{"compound": "Bi2Te3", "space_group": "P-3m1", "system": "+1% biaxial strain in the (0001) plane", "method": "PET-OMAD-S+D3(BJ) (machine-learned potential)", "V/N [Å3/atom]": 32, "lab value": "unstrained Bi2Te3 (R-3m): volume = 33.87 Å³/atom (diffraction)"}